DFT results

Bi in #62, P21/m starting geometry; PBEsol+D3 (remark: doubtful: the k-mesh, or the interpolation on it, may be too coarse); density of states within about 0.2 eV of the Fermi level: 0.449 states/eV per atom; mean Fermi velocity: 6.115 10⁵ m/s
Ni2Se in #63; PBEsol+DMFT; calculated band gap: 0.0 eV
Hf2TiSSe5 in #156; rev-vdW-DF2; energy of formation: -1.3 eV/atom
Nb3Pd4Si4 in #71; PET-OMat-S (machine-learned potential); bulk modulus: 175 GPa
Cd6Zn in #148; r²SCAN; volume: 22 Å³/atom
MgAl2Se4 in #46, C2 ordered phase; WC; hole mass (harmonic mean over directions): 0.813 m_e
UGeSe in #139, under uniaxial strain of +1.5% in the [001] direction, other dimensions fixed; HSE; density of states within about 0.2 eV of the Fermi level: 0.177 states/eV per atom; spin polarisation near the Fermi level: 7.86 %; largest spin moment on one atom: 1.954 μB; vs measured: unstrained UGeSe (UGeTe type, I4/mmm): ordered moment 0.3 μB (for U)
CsRbLi2SiO4 in #2; GGA-PBEsol; energy of formation: -2.3 eV/atom
MoB in I41/amd; GGA-PBEsol; volume: 10 Å³/atom; vs measured: volume 10.23 Å³/atom (diffraction)
LiSc2BiO6 in #146, -2.25% biaxial strain parallel to (0001), zero out-of-plane strain; HSE; calculated smallest direct gap: 4.223 eV; mean in-plane stress, positive in tension: -8.535 GPa
SrCaFeGeO6 in #119; TM; calculated band gap: 0.0 eV
CsRhS2 in R-3m; GW (G0W0@r2SCAN); calculated band gap: 1.7 eV
USn in #194; MACE-MPA-0 (machine-learned potential); volume: 29 Å³/atom
ordered AlAs0.8Sb0.2 in #44; GGA-PBEsol; hole mass (harmonic mean over directions): 0.334 m_e
cyclododecasulfur (S); HSE06+D3(BJ); calculated band gap: 3.2 eV; vs measured: S (Fddd): band gap 2.65 eV (direct)
SnGeSeTe in #47, at 4 gigapascals; r²SCAN; volume: 25 Å³/atom